ordered Ga0.4In0.6As (R3m) by PBEsol → V/N 26.0 Å3/atom
GeSc2Te4, freestanding sheet, ε = +2.4% along the shortest lattice translation, zero transverse strain by SCAN → electron affinity χ 4.54 eV
AuAlPI (R3m) by r²SCAN → DOS within ~0.2 eV of EF 0.280 states/eV per atom, mean Fermi velocity ⟨vF⟩ 4.946 10⁵ m/s
La2Co3 (Cmce) by PBEsol → unit-cell parameter a 4.710 angstrom, unit-cell edge length b 10.12 angstrom, c lattice constant 7.584 angstrom, mass density 8.348 g/cm³, average nearest-neighbor distance ⟨dNN⟩ 2.578 angstrom, shortest Co–neighbor distance in the first coordination shell 2.355 angstrom [expt.: a = 4.853, b = 10.35, c = 7.801 Å (on the paper's own axes)]
ordered Ge1.5Si1.5N4 (Cc), (100)-plane biaxial strain: -1.5%, cell clamped out of plane by PET-OMAD-S (machine-learned potential) → E_strained − E_unstrained 7.582 meV per atom, mean in-plane stress (negative in compression) -7.226 GPa
elemental silicon (I-43m), [001] axis strained uniaxially by +1.2% by PBE → calculated bandgap 1.27 eV [expt.: unstrained Si (phase not stated): band gap 1.12 eV (298 K, indirect, bulk)]
CoZnO2 (P3m1), (0001) plane strained biaxially by -2% by PET-OMat-S (machine-learned potential) (remark: not the ground state) → E_strained − E_unstrained 6.348 meV per atom, mean in-plane stress (negative in compression) -3.914 GPa
cubic Ba2BiTaO6 (Fm-3m), [001] axis strained uniaxially by +1.5% by HSE06@PBE → calculated lowest direct bandgap 3.829 eV [expt.: Ba2BiTaO6 (R-3): band gap 3.2 eV (film, 40 nm, optical absorption)]
Zr2CN (Pnma) by PET-MAD-S 1.6 (machine-learned potential) → total-energy difference E − E(ordered Pm) -0.249 meV per atom
W2Mo (P-3m1), (0001)-plane biaxial strain: +3%, cell clamped out of plane by PBE → DOS within ~0.2 eV of EF 0.511 states/eV per atom, mean Fermi velocity ⟨vF⟩ 7.273 10⁵ m/s, E_strained − E_unstrained 56.19 meV per atom, mean in-plane stress (negative in compression) 17.54 GPa
SrFe2SnO6 (P4/mmm) by r²SCAN → calculated bandgap 0.00 eV
Gd3MoC7 (Cmcm) by PBE+U → ΔHf 0.34 eV atom⁻¹
ScAlO3 (R32), -0.75% biaxial strain in the (11-20) plane by MACE-MPA-0+D3(BJ) (machine-learned potential) → E_strained − E_unstrained 1.270 meV per atom, mean in-plane stress (negative in compression) -2.710 GPa
WTeO6 (Fm-3m) by LDA (remark: doubtful: it includes the strain energy of another functional's geometry) → ΔE relative to P4mm -11.28 meV per atom
Cd2ZnS2Se (I-4m2), +0.5% biaxial strain in the (001) plane by PBEsol (remark: without LO-TO splitting) → highest Γ-point phonon frequency 291 1/cm
NiCuAl (Imm2) by PBE → DOS within ~0.2 eV of EF 0.474 states/eV per atom, mean Fermi velocity ⟨vF⟩ 6.218 10⁵ m/s